Calculated properties

| crystal | symmetry | case | observed | functional | computed electronic band gap [eV] |
|---|---|---|---|---|---|
| monoclinic TiVS$_{3}$Se | Cm, #8 | - | - | HSE03 | 0.00 |
| In3As2Sb | I-4m2 | - | - | rSCAN | 0.00 |
| hexagonal yttrium dicarbide (YC$_{2}$) | P6/mmm, #191 | with the lattice vectors of YB$_{2}$ | unstrained YC2 (CaC2 type (C11a), body-centred tetragonal, I4/mmm): band gap 0 eV (a metal, no gap) | HSE | 0.00 |
| tetragonal HfPt | P4/nmm, #129 | - | - | HISS | 0.00 |
| cubic Zr$_{3}$InN | Pm$\bar{3}$m, #221 | - | - | HSE | 0.00 |
| cubic K$_{3}$TaS$_{4}$ | I$\bar{4}$3m, #217 | - | - | DD-RSH-CAM | 4.64 |
| orthorhombic La$_{4}$RuCu | Cmmm, #65 | - | - | HSEsol | 0.00 |
| In3AlP4 | I-42m | on the lattice of In3AlAs4 | In3AlP4 (alloy, P63mc): band gap 2.05 eV (nanostructure, 300 K, cathodoluminescence) | HSE | 1.30 |
| rhombohedral Ag$_{2}$Si | R$\bar{3}$m, #166 | - | - | HSE | 0.00 |
| Y2ScInN4 | Cmmm | -2.4% biaxial strain in the (001) plane | - | GGA-PBEsol | 0.67 |
| rhombohedral CaPdLiZn | R3m, #160 | - | - | WC | 0.00 |
| Mg3ZnTe4 | Pmm2 | - | - | r²SCAN | 2.54 |
| AlB3N4 | Pm | - | - | DFT-LDA | 2.65 |
| zincblende indium(III) phosphide | - | +2% biaxial strain in (110), no Poisson relaxation | unstrained InP (zinc-blende, F-43m): band gap 1.29 eV | r²SCAN0 | 2.11 |
| hexagonal Zr$_{2}$AlC | P6$_{3}$/mmc, #194 | with the lattice vectors of Ta$_{2}$AlC | - | BEEF-vdW | 0.00 |
| Cd2Hg2ZnTe5 | Cm | - | - | r²SCAN | 0.50 |
| hexagonal MgNi$_{2}$Zn$_{3}$ | P6/mmm, #191 | with the lattice vectors of MgPd$_{2}$Zn$_{3}$ | - | rev-vdW-DF2 | 0.00 |
| Co2FeSi | Fm-3m | -3.6% uniaxial strain along [001] | - | LAK | 0.00 |
| tetragonal Sr$_{2}$SiAl$_{7}$ | P$\bar{4}$m2, #115 | - | - | DFT-LDA | 0.00 |
| rhombohedral Al4C3 | R-3m | -3% uniaxial strain along [1-100] | unstrained Al4C3 (R-3m): band gap 3.0 eV (approximate value) | TASK | 1.60 |
| tetragonal CuAl$_{3}$ | P4/nmm, #129 | with the lattice vectors of AgAl$_{3}$ | - | HSE | 0.00 |
| tetragonal Ni$_{6}$SiSb | P4/mmm, #123 | - | - | vdW-DF-C09 | 0.00 |
| trigonal SrLaAu$_{2}$P$_{2}$ | P$\bar{3}$m1, #164 | uniaxial strain ε = -3.6% along [11$\bar{2}$0] | - | r²SCAN-L | 0.00 |
| monoclinic Cu$_{2}$HgSiSeS$_{2}$Te | Cm, #8 | uniaxial strain ε = -0.5% along [100] | - | mTASK | 0.78 |